## Ag<sub>2</sub>Mg<sub>3</sub>P<sub>2</sub>S [P4/mmm], at 16 GPa
r2SCAN results
volume: 15.5 Å³/atom

## MgNb2C [R3m]
WC results
volume: 15.8 Å³/atom

## C<sub>2</sub>H<sub>5</sub>N<sub>11</sub>O<sub>2</sub> [P-1]
r2SCAN+D3(BJ)-ATM results
volume: 10.3 Å³/atom
experiment: volume 10.44 Å³/atom (153 K, diffraction)

## Au<sub>4</sub>Ag intermetallic [I4/m]
r2SCAN results
volume: 17.5 Å³/atom

## copper indium tin antimonide Cu<sub>2</sub>In<sub>2</sub>SnSb [R3m]
HSE06 results
volume: 22.1 Å³/atom

## Sc<sub>2</sub>Ti<sub>2</sub>CrAl<sub>3</sub> intermetallic [I-4m2]
r2SCAN results
volume: 16.9 Å³/atom

## oxygen [Cmme]
HSE06+D3(BJ) results
remark: doubtful: it relaxed to a cell whose proportions differ from the given one's by over 8%
volume: 12.5 Å³/atom

## HgPb<sub>3</sub>Se<sub>2</sub>Te<sub>2</sub> [R-3m]
SevenNet-0 (machine-learned potential) results
volume: 31.0 Å³/atom

## Ca4MgCdP2As2 [Cm]
HSE06 results
volume: 24.7 Å³/atom

## palladium platinum nickel germanide PdPt<sub>2</sub>NiGe<sub>2</sub> [P3m1], at 1.5 GPa
PET-OMat-S (machine-learned potential) results
volume: 15.2 Å³/atom

## Zn<sub>4</sub>Ca<sub>2</sub>SrBaGe<sub>4</sub> [C2/m]
LDA results
volume: 22.1 Å³/atom

## Ba<sub>2</sub>PtCu intermetallic [R3m], -1.5% (0001) biaxial strain
PET-OMat-S (machine-learned potential) results
volume: 36.7 Å³/atom

## TaCo<sub>4</sub>Au intermetallic [F-43m]
PBEsol results
volume: 12.2 Å³/atom

## Sc<sub>4</sub>Pd<sub>3</sub>In intermetallic [R-3m]
PET-OMat-S (machine-learned potential) results
volume: 19.3 Å³/atom

## rocksaline MoMgN<sub>2</sub>, -1.5% (0001) biaxial strain
PBEsol results
volume: 9.3 Å³/atom
experiment: unstrained MoMgN2 (P63/mmc): volume 9.68 Å³/atom (298 K, diffraction)

## TiMo5 [Cmmm]
HISS results
volume: 15.3 Å³/atom

## Ti<sub>3</sub>B<sub>2</sub>O [C2/c]
r2SCAN results
volume: 10.7 Å³/atom

## C<sub>6</sub>H<sub>4</sub>BCl<sub>3</sub>N<sub>2</sub>S [C2/m]
r2SCAN+D3(BJ) results
volume: 14.0 Å³/atom

## zirconium germanate [I-4m2]
SevenNet-l3i5+D3(BJ) (machine-learned potential) results
volume: 12.8 Å³/atom
experiment: ZrGeO4 (I41/a): volume 10.41 Å³/atom (diffraction)

## hafnium tungsten titanium carbide HfWTi<sub>3</sub>C<sub>5</sub> [R3m], at 6 GPa
r2SCAN results
volume: 10.4 Å³/atom

## CaAu<sub>3</sub>Ga intermetallic [I4mm]
PBEsol results
volume: 20.2 Å³/atom
experiment: CaAu3Ga (Pa-3): volume 18.77 Å³/atom (273 K, diffraction)

## CV<sub>2</sub> [P-3m1]
GFN1-xTB (tight binding) results
volume: 10.8 Å³/atom
experiment: CV2 (Pbcn): volume 10.99 Å³/atom (diffraction)

## Ti<sub>3</sub>TaSi<sub>4</sub>C<sub>8</sub> [R3m], at 8 GPa
r2SCAN results
volume: 11.4 Å³/atom

## V<sub>3</sub>PdCu intermetallic [I4mm], -3% (001) biaxial strain
PET-OMat-S (machine-learned potential) results
volume: 13.2 Å³/atom